DFT results

At the MACE-MPA-0+D3(BJ) (machine-learned potential) level, Mg1 O3 Zn2 [P3m1] (P3m1 configuration, 33% heteroatomic pairs) shows a cell volume per atom of 12.0 Å³/atom.

According to LDA, Ba1 O6 Pb1 Sn1 Ti1 [F-43m] has a cell volume per atom of 12.7 Å³/atom.

According to LAK, InBN2 [P3m1] has a calculated lowest direct band-gap energy E_dir of 1.334 eV.

At the PBEsol level, ordered Sn0.25Si0.75C [P-43m] (uniaxial [111] strain of +1.6%) shows a hole effective mass m_h* harmonically averaged over directions of 0.617 m_e, an E_strained − E_unstrained of 3.899 meV atom⁻¹ and a longitudinal stress in uniaxial tension (+) or compression (−) of 6.608 GPa.

At the MACE-MPA-0 (machine-learned potential) level, α-Sn [Fd-3m] shows a cell volume per atom of 35.8 Å³/atom. In experiments on Sn (Fd-3m), the volume is 34.19 Å³/atom (diffraction).

At the HSE06 level, an ultrathin sheet of Cd1 I2 shows an IP of 7.14 eV.

According to PBEsol, Ge1 Mo1 Si3 Ti3 [Pm] has a cell volume per atom of 14.6 Å³/atom.

At the HSE06 level, Ba2 O6 Sn1 Ti1 [P4/mmm] (P = 8 GPa) shows a calculated E_gap of 4.12 eV.

At the PBEsol level, Sr4BiSb [Fmm2] shows a cell volume per atom of 37.1 Å³/atom.

At the r²SCAN level, h-BN [P63/mmc] (+1.5% biaxial strain in the (0001) plane) shows a calculated E_gap of 3.99 eV. As measured, unstrained BN (hexagonal (α-BN), P63/mmc) has a band gap of 6.0 eV (approximate).

According to LDA, Li2 Nb1 O6 Ta1 [R3] (keeping the Li2NbBiO6 lattice) (remark: doubtful) has a conduction-band effective mass of 2.68 m_e.

At the PET-OMat-S (machine-learned potential) level, Co2 Fe4 Ni1 Pt1 [C2/m] (under biaxial strain of +1% in the (001) plane) shows an E_strained − E_unstrained of 2.439 meV atom⁻¹ and a mean in-plane stress (negative in compression) of 3.130 GPa.

At the PET-MAD-S 1.6 (machine-learned potential) level, Cd1 In4 Se8 Zn1 [C2] (uniaxial [001] strain of +0.5%) shows a cell volume per atom of 28.4 Å³/atom.

According to PBEsol, RhCo11 [Pmm2] (at 10 GPa) has a magnetic moment per atom of 1.46 Bohr magnetons per atom.

According to rSCAN, GeNbCSn [Pmm2] has a DOS near E_F (about ±0.2 eV) of 0.543 states/eV per atom and a Fermi velocity averaged over the Fermi surface of 4.224 10⁵ m/s.

According to r²SCAN, C1 Na2 O3 [C2/m] ((001) in-plane biaxial strain of +1.5%, no out-of-plane cell relaxation) (remark: doubtful) has a hole effective mass m_h* harmonically averaged over directions of 3.209 m_e.

At the HSE06@PBE level, N2 W1 [Fd-3m] (uniaxial [001] strain of +4.5%) shows a calculated E_gap of 1.48 eV.

At the AM05 level, C2 K1 La1 O6 [Cm] (under biaxial strain of +1.5% in the (001) plane) shows a cell volume per atom of 13.8 Å³/atom.

According to PBE, w-AlN has a G_H of 121.4 GPa, a polycrystalline Young's modulus (Hill) of 301.4 GPa, a c11 of 375.2 GPa, a c12 of 127.8 GPa and a c13 of 97.55 GPa. When it is measured, the shear modulus is 127 GPa (ceramic, hot pressed, 1% porosity), the Young's modulus is 350 GPa (typical value), the C11 is 410 GPa, the C12 is 140 GPa (hexagonal, single crystal, extracted by fitting measured SAW data, surface acoustic wave velocities) and the C13 is 98.9 GPa (single crystal, 300 K).

At the PBEsol level, AlIn5As6 [Cm] (+2% uniaxial strain along [010]) shows an E_strained − E_unstrained of 2.193 meV atom⁻¹ and a longitudinal stress in uniaxial tension (+) or compression (−) of 1.433 GPa.

According to HSE06, an ultrathin sheet of Cr1 S2 has a largest local spin magnetic moment μ_spin of 2.835 Bohr magnetons.

According to PBEsol, cubic perovskite PbTiO3 has a bulk modulus of 190 GPa. As measured, PbTiO3 (P4mm) has a bulk modulus of 81.56 GPa.

At the PBEsol level, rock-salt BaO [Fm-3m] (at 4 GPa) shows a cell volume per atom of 20.1 Å³/atom.

According to PBE, an ultrathin sheet of Mo1 S2 (uniaxial Δa/a_0 = +3% at fixed transverse dimensions, with a the shortest lattice vector) (remark: without LO-TO splitting) has a highest optical phonon frequency at Γ of 452 cm⁻¹.

At the PBE level, Nb3CN2 [Immm] shows a cell volume per atom of 11.0 Å³/atom.

According to PBEsol, Al1 Ga2 N6 Sc3 [C2/m] has a conduction-band effective mass of 0.45 m_e.

At the PBE+D3(BJ) level, Sn2SSe3 [C2/m] (+2% biaxial strain in the (100) plane, other dimensions held) (remark: doubtful) shows a conduction-band effective mass of 0.32 m_e.

At the PBEsol level, Ge1 O4 Ti1 [F-43m] (keeping the GeSiO4 lattice) shows a mean nearest-neighbour (NN) spacing of 1.646 Å and a ⟨d_NN⟩ (Ti site, 4-fold coordination) of 1.690 Å.

At the PBE level, Ge2 Pb1 Sn1 [Pmn21] (under biaxial strain of -1% in the (001) plane) shows a calculated E_gap of 0.00 eV.

According to PET-OMAD-S (machine-learned potential), Co3 Ni1 Si8 [Pm-3m] ((110) in-plane biaxial strain of -4.5%, no out-of-plane cell relaxation) has an E_strained − E_unstrained of 73.18 meV atom⁻¹ and a mean in-plane stress (negative in compression) of -23.58 GPa.

At the MACE-MPA-0 (machine-learned potential) level, an ultrathin sheet of Co1 Mo1 S2 Se2 (in-plane uniaxial ε = +1.5%, ⊥ shortest lattice translation) shows an E_strained − E_unstrained of 2.073 meV atom⁻¹ and a uniaxial membrane stress (negative in compression) of 1.416 N/m.

At the LDA level, CsSnIBr2 [P4/mmm] (+2% uniaxial strain along [110]) shows an E_strained − E_unstrained of 1.010 meV atom⁻¹ and a longitudinal stress in uniaxial tension (+) or compression (−) of 0.398 GPa.